{"formula": "AuBGe30Ni26Pt5Sn", "sg": "Pm", "xc": "r²SCAN", "bulk modulus [GPa]": 147}
{"formula": "Li2O3Ta", "sg": "Immm", "xc": "r²SCAN", "bulk modulus [GPa]": 157}
{"formula": "Hf6N9Ti2", "sg": "Immm", "xc": "r²SCAN", "bulk modulus [GPa]": 253}
{"formula": "Al2BaC2", "sg": "I4/mcm", "xc": "r²SCAN", "bulk modulus [GPa]": 69}
{"formula": "AgZnGaTe3", "sg": "C2221", "xc": "r²SCAN+rVV10", "bulk modulus [GPa]": 50}
{"formula": "ω-Zr", "sg": "P6/mmm", "experimental value": "bulk modulus 104 GPa (ultrasonic interferometry at 6.9-10.9 GPa)", "xc": "r²SCAN", "bulk modulus [GPa]": 97}
{"formula": "B2 IrTm", "case": "NSP calculation", "xc": "r²SCAN", "bulk modulus [GPa]": 157}
{"formula": "MoO3", "sg": "I23", "xc": "r²SCAN", "bulk modulus [GPa]": 41}
{"formula": "Pr2Ni17", "sg": "P63/mmc", "xc": "r²SCAN", "bulk modulus [GPa]": 159}
{"formula": "AlSiTa", "sg": "Fdd2", "xc": "r²SCAN+rVV10", "bulk modulus [GPa]": 173}
{"formula": "Ba2KO9Ta2V", "sg": "P-3m1", "xc": "r²SCAN", "bulk modulus [GPa]": 174}
{"formula": "F2NRbSr2", "sg": "P-3m1", "xc": "r²SCAN+rVV10", "bulk modulus [GPa]": 53}
{"formula": "Ba4Bi2Te", "sg": "I-42d", "xc": "r²SCAN+rVV10", "bulk modulus [GPa]": 29}
{"formula": "C2Hf3N3Ti3", "sg": "Cm", "xc": "r²SCAN", "bulk modulus [GPa]": 224}
{"formula": "Sb2SiZr6", "sg": "Immm", "xc": "r²SCAN", "bulk modulus [GPa]": 114}
{"formula": "La3MoO6", "sg": "R-3", "xc": "r²SCAN+U+rVV10", "bulk modulus [GPa]": 121}